Simulation summary

TaVIr$_{6}$Al$_{4}$ (I4/mmm), uniaxial strain ∥ [001]: -1.2%
functional: PBEsol
a-axis length: 4.089 Å
c-axis lattice parameter: 19.69 Å
crystallographic density D$_{x}$: 15.06 g/cm^3
⟨d$_{NN}$⟩: 2.592 Å
shortest bond length from Al to its first coordination sphere: 2.561 Å
distance from Al to its farthest first-shell neighbor: 2.575 Å

fluorite-type AuIn$_{2}$
functional: PET-OMAD-S (machine-learned potential)
volume per atom: 23.3 A^3/atom
experiment: volume 22.91 Å³/atom (diffraction)

CuPN$_{2}$ (I-42d), uniaxially strained by -3.6% along [001], zero transverse strain
functional: HSE06
calculated electronic band gap: 3.18 eV

NaCdAsO$_{4}$ (I-4)
functional: AFQMC
cohesive energy (E$_{coh}$): 3.901 eV per atom

TiIrZnCu (F-43m)
functional: HSE06
calculated electronic band gap: 0.00 eV

ordered Sn$_{0.8}$Ge$_{0.1}$Si$_{0.1}$ (I-4)
functional: r2SCAN
volume per atom: 32.2 A^3/atom

beta-PbO$_{2}$ (P4$_{2}$/mnm), uniaxial strain ∥ [100]: -0.75%
functional: LDA
lowest optical-branch frequency at the BZ center (negative for an imaginary mode): -52.80 1/cm

Nb4Mo3Pt (Pmmm), +3% biaxial strain in the (001) plane
functional: MACE-MPA-0 (machine-learned potential)
lowest optical-branch frequency at the BZ center (negative for an imaginary mode): 71.18 1/cm

Hf$_{2}$Te$_{2}$Se$_{5}$S$_{3}$ (P1)
functional: r2SCAN+D3(BJ)
crystallographic density D$_{x}$: 5.964 g/cm^3
⟨d$_{NN}$⟩: 2.620 Å
a-axis length: 7.164 Å
b: 7.212 Å
c-axis lattice parameter: 7.553 Å
avg. distance from Se to its 3 NNs: 2.732 Å

SrMg$_{3}$S$_{4}$ (Cmmm)
functional: r2SCAN
volume per atom: 20.0 A^3/atom

CaNi$_{2}$As$_{2}$ (I4/mmm)
functional: PBEsol
volume per atom: 16.0 A^3/atom

K$_{2}$PbBi$_{2}$ (Ibam)
functional: PET-MAD-S 1.6 (machine-learned potential)
volume per atom: 44.9 A^3/atom

Ti$_{6}$PtAl (Pm-3)
functional: PBEsol
Hill-averaged Poisson ratio: 0.345
longitudinal sound velocity v$_{l}$ (polycrystalline): 5.535 km s⁻¹
polycrystalline transverse sound velocity: 2.690 km s⁻¹
Debye temperature from elastic constants: 359.0 K

RbHS (Cmcm), at 1.5 GPa
functional: PBEsol
volume per atom: 22.5 A^3/atom

TeAsF (P3m1)
functional: BEEF-vdW
volume per atom: 23.1 A^3/atom

Ca2Os2Ge2C (C2/m), on the lattice of Ca2Fe2Ge2C
functional: r2SCAN
remark: without LO-TO splitting
highest optical phonon frequency at Γ: 1002 1/cm

HfTi$_{2}$S$_{5}$Se (P3m1)
functional: rev-vdW-DF2
volume per atom: 20.5 A^3/atom

TiPb$_{2}$O$_{6}$ (P-31m)
functional: LDA
remark: without LO-TO splitting
highest optical phonon frequency at Γ: 680 1/cm

LiGeN (P6$_{3}$mc)
functional: HSE06
calculated lowest direct band-gap energy E$_{dir}$: 3.247 eV

Ba$_{2}$In$_{3}$Ge (R-3m)
functional: SCAN+rVV10
formation energy per atom: -0.58 eV per atom

Lu$_{3}$ScB$_{8}$ (P6/mmm)
functional: HSE06
DOS near E$_{F}$ (about ±0.4 eV): 0.221 states/eV per atom
alloy formation enthalpy from the P6/mmm parent compounds ScB$_{2}$ and LuB$_{2}$: 8.011 meV/atom

MgTe (F-43m), +2% uniaxial strain along [001], other dimensions held
functional: r2SCAN
⟨d$_{NN}$⟩: 2.818 Å
shortest bond length from Mg to its first coordination sphere: 2.818 Å
distance from Mg to its farthest first-shell neighbor: 2.818 Å

Sr$_{2}$Li$_{2}$SSeF$_{2}$ (P4mm)
functional: HSE06
calculated electronic band gap: 4.32 eV

Ag$_{2}$N$_{2}$C$_{2}$SO (Pm)
functional: rVV10
a-axis length: 3.625 Å
b: 6.671 Å
c-axis lattice parameter: 5.757 Å
crystallographic density D$_{x}$: 3.767 g/cm^3
⟨d$_{NN}$⟩: 1.485 Å
cell angle beta (conventional cell): 90.84 °